Computed values

Crystal & Symmetry & Method & Volume [Å³/atom] & expt. \\
\hline
Al2HfO5 & Cmcm & HSE & 11.1 & - \\
Be$_{24}$Zn$_7$GeTe$_{32}$ & Cm & r2SCANh & 24.2 & - \\
trigonal YOF & - & r²SCAN & 13.1 & volume 13.10 Å³/atom (diffraction) \\
W$_4$Ti$_3$C$_7$ & P3m1 & r²SCAN & 10.3 & - \\
Cu2ThTi2O7 & C2/m & HSE & 12.5 & - \\
Sr$_4$GeTe$_2$ & I$\bar{4}$2d & r2SCAN+rVV10 & 33.9 & - \\
Rh$_9$Er$_2$B$_6$ & P6/mmm & r²SCAN & 13.4 & - \\
VLiB$_3$ & R$\bar{3}$m & r²SCAN & 9.4 & - \\
Al$_3$GaRu$_2$Co$_2$ & P4/nmm & r²SCAN & 12.4 & - \\
InZr$_3$ & I4/mmm & r²SCAN & 22.5 & InZr3 (Pm-3m): volume 22.18 Å³/atom (diffraction) \\
SnCuLa$_3$Se$_7$ & P6$_3$ & r2SCAN+rVV10 & 26.2 & - \\
Bi$_3$CuP$_3$O$_{12}$Cl & P2$_1$/m & HSE & 17.2 & - \\